Pb2TiZrO6 (No. 124) was studied in SevenNet-l3i5 (machine-learned potential), where its volume equals 13.6 Å³ per atom.

Within DFT-PBEsol, FeCoNi2 (No. 160) (at p = 6 GPa) is found to have a volume of 10.5 Å³ per atom.

MnPtPdNi (Pmmm) was studied in PET-OMat-S (machine-learned potential), where its volume equals 13.9 Å³ per atom.

B1 NaI (-3% axial strain in the [111] direction) was studied in DFT-r2SCAN, where its volume equals 33.4 Å³ per atom. In the lab, unstrained NaI (Fm-3m) shows a volume of 33.90 Å³/atom (diffraction).

β-GaN (-1.5% axial strain in the [111] direction) was studied in Tersoff (force field), where its volume equals 11.3 Å³ per atom. In the lab, unstrained GaN (P63mc) shows a volume of 11.52 Å³/atom (diffraction).

Within EAM (force field), awaruite (Ni3Fe) (biaxially strained by +2.4% in the (001) plane) is found to have a volume of 11.2 Å³ per atom. In the lab, unstrained Ni3Fe (Pm-3m) shows a volume of 11.14 Å³/atom (diffraction).

Within PET-MAD-S 1.6 (machine-learned potential), Ti2NbN3 (No. 71) (biaxially strained by +2% in the (100) plane) is found to have a volume of 10.2 Å³ per atom.

α-V2O5 (No. 59) (at p = 0.5 GPa) was studied in DFT (LDA) (remark: doubtful: it relaxed to a cell whose proportions differ from the given one's by over 8%), where its volume equals 11.5 Å³ per atom. In experiments on V2O5 (Pmmn) at ambient pressure, the volume is 12.80 Å³/atom (292 K, diffraction).

Within DFT (LDA), CaF2-type NiSi2 is found to have a volume of 12.8 Å³ per atom. In the lab, it shows a volume of 13.17 Å³/atom (diffraction).

Within SevenNet-l3i5 (machine-learned potential), Hf2NbVN4 (C2/m) (+0.8% uniaxial strain along [010]) is found to have a volume of 10.9 Å³ per atom.

GdYH2O4 (No. 6) was studied in MACE-MPA-0 (machine-learned potential), where its volume equals 11.7 Å³ per atom.

β-CuCl was studied in PET-MAD-S 1.6 (machine-learned potential), where its volume equals 19.1 Å³ per atom. In the lab, it shows a volume of 21.25 Å³/atom (diffraction).

Within r²SCAN+rVV10, WMo3Se8 (No. 25) is found to have a volume of 20.8 Å³ per atom.

InScPBr (No. 99) was studied in rev-vdW-DF2, where its volume equals 27.7 Å³ per atom.

In2GeSiO7 (No. 8) (-0.75% axial strain in the [100] direction) was studied in DFT-PBEsol, where its volume equals 12.4 Å³ per atom.

Ga2AlAs3 (No. 8) was studied in PET-OMat-S (machine-learned potential), where its volume equals 23.7 Å³ per atom.